| Formula | Space group | Functional | Remark | Result | experiment |
|---|---|---|---|---|---|
| tantalum tetrachloride | C2/m | AM05 | it relaxed far from the starting structure | a 18.489 Å; b 6.762 Å; lattice constant c 11.720 Å; ∠(a, c) 129.45 degrees | a = 11.898, b = 6.775, c = 8.145 Å (diffraction cell quoted from ICSD 402406, on the paper's own axes) |
| monoclinic lanthanum dititanate | - | AM05 | - | a 7.732 Å; b 5.526 Å; lattice constant c 13.061 Å; ∠(a, c) 98.55 degrees | a = 7.81, b = 5.55, c = 13.02 Å (X-ray diffraction, on the paper's own axes) |
| orthorhombic antimony selenide | - | PBE+D3 | - | a 11.665 Å; b 3.989 Å; lattice constant c 11.360 Å | a = 11.781, b = 3.977, c = 11.631 Å (powder X-ray diffraction, on the paper's own axes) |
| dicalcium germanide | Pnma | vdW-DF3-opt2 | - | a 7.521 Å; b 4.811 Å; lattice constant c 8.949 Å | a = 7.734, b = 4.834, c = 9.069 Å (diffraction, on the paper's own axes) |
| rock-salt europium telluride | Fm-3m | LAK | - | a 6.674 Å | a = 6.6 Å (NaCl type, 298 K) |
| AgBiP2Se6 | R-3 | r2SCAN | - | a 6.709 Å; lattice constant c 41.802 Å | a = 6.644, c = 39.636 Å (powder X-ray diffraction) |
| hexagonal lanthanum oxide | - | SCAN | - | a 3.921 Å; lattice constant c 6.118 Å | a = 3.93, c = 6.139 Å (powder X-ray diffraction) |
| chalcopyrite CdGeP2 | I-42d | r2SCAN-L | - | a 5.778 Å; lattice constant c 10.828 Å | a = 5.741, c = 10.775 Å |
| red lead | P4_2/mbc | revPBE | - | a 9.182 Å; lattice constant c 6.829 Å | a = 8.87, c = 6.58 Å (PbPb2O4 type) |
| NiCO3 | R-3c | PBE0 | - | a 4.597 Å; lattice constant c 14.789 Å | a = 4.602, c = 14.729 Å (calcite structure, powder, 300 K, energy-dispersive XRD) |
| potassium hexaboride | Pm-3m | revPBE | - | a 4.250 Å | a = 4.233 Å (cubic) |
| PtAs2 | Pa-3 | PBE | - | a 6.058 Å | a = 5.94 Å (sperrylite, pyrite type, X-ray diffraction) |